Computed values

crystal, symmetry, case, theory, remark, result, measured
ScSb3Se4Te2, Pm, -, vdW-DF3-opt1, doubtful, CBM effective mass 0.63 mₑ, -
hexagonal TaNi3, "P63/mmc, no. 194", -, GGA-PBEsol, -, E_f -0.37 eV atom⁻¹, -
orthorhombic TaW2Mo, "Immm, no. 71", -, DFT-LDA, -, N(E) within ~0.2 eV of EF 0.397 states/eV per atom; average vF 8.011 10⁵ m/s, -
tetragonal ScNbO4, "I41/a, no. 88", lattice parameters set to LuNbO4 values, HSE, -, calculated lowest direct band-gap energy E_dir 5.123 eV, "ScNbO4 (P2/c): optical gap 4.8 eV (from a fit with excitons, not a Tauc plot, at room temperature, by diffuse reflectance, on a powder)"
Mg3Y6Cu2Ni, Cmmm, -, r²SCAN, -, lowest optical phonon frequency at Γ (imaginary shown as negative) 63.71 cm-1, -
stannite Ag2ZnSnS4, -, "biaxially strained by +1.5% in the (001) plane, cell otherwise fixed", WC, -, lowest optical phonon frequency at Γ (imaginary shown as negative) 49.93 cm-1, -
triclinic TlPS2Se2, "P1, no. 1", -, r²SCAN+SOC, doubtful, CBM effective mass 0.44 mₑ, -
monoclinic Mg2SnSiO6, "C2/m, no. 12", -, rigid-ion Morse (force field), -, mean atomic volume 9.9 Å³/atom, -